DFT results

When the (11-20) surface of CoFe in P-6m2 (4.9 Å film) is calculated with PBE (remark: doubtful), the specific surface energy is 3.36 J m-2.

We ran PBE on SiGe7 in #215 and found that its atomic volume is 23.3 Å^3/atom.

In the lab, Fe0.3333Co0.3333Ni0.3333 (alloy, Fm-3m) shows a saturation moment per atom of 1.7 μB (5 K, SQUID magnetometry). When FeCoNi in #107 is calculated with WC, the total magnetic moment per atom is 1.64 Bohr magnetons per atom.

We ran GFN1-xTB (tight binding) on P substituting for S (next to 2 Pt and 1 Ta) in TaPt3S2Se6 in Pm (1 in 6) and found that its DOS within ~0.4 eV of EF is 0.330 states/eV per atom.

We ran optB88-vdW on the (010) surface of NiAl2 in P21/m (7.0 Å film) and found that its calculated band-gap energy is 0.00 eV.

When the (010) surface of NiAgAl2 in C2/m (8.5 Å film) is calculated with PET-OMat-S (machine-learned potential), the specific surface energy is 1.23 J m-2.

We ran PET-OMat-S (machine-learned potential) on the (11-20) ZrSiC2 surface in #156 (4.9 Å thick film) and found that its specific surface energy is 1.44 J m-2.

When Sb substituting for Si in FeB-type TiSi in Pnma (25% Sb) is calculated with r2SCAN, the DOS within ~0.4 eV of EF is 0.502 states/eV per atom.

When the (001) rock-salt yttrium monosulfide surface in #225 (13.8 Å thick film) is calculated with PBE+SOC, the work function φ is 2.46 eV.

We ran HSE06@PBE on NaGe2N3 in #36 and found that its calculated Eg^dir is 3.726 eV.

We ran PBE on the (010) surface of rammelsbergite (nickel diarsenide) in #58 (11.5 Å thick film) and found that its DOS within ~0.2 eV of EF is 0.487 states/eV per atom.

When the (010) Sc3In2GaN6 surface in #12 (9.6 Å thick film) is calculated with r2SCAN, the IP is 4.22 eV.

We ran LDA on the (010) surface of PtPdTe4 in C2/m (4.0 Å film) (remark: doubtful) and found that its DOS within ~0.2 eV of EF is 0.571 states/eV per atom.

When Al_Ni in NiCu2 in #225 (1-in-8 replacement) is calculated with r2SCAN (remark: doubtful: the moment doesn't fit the electron count, so bands are partly filled on this k-mesh), the total magnetic moment per cell is 1.296 μ_B and the highest spin moment of any atom is 0.145 μ_B.

When the (001) orthorhombic molybdenum digermanide surface (8.5 Å thick film) is calculated with PBE, the DOS within ~0.2 eV of EF is 0.484 states/eV per atom.

When a neutral Mo vacancy (site 1 of 5) in WMo7N8 in Pmm2 (32-atom cell, from the pure elements) is calculated with PET-OMat-S (machine-learned potential), the formation energy E_f is 0.62 eV.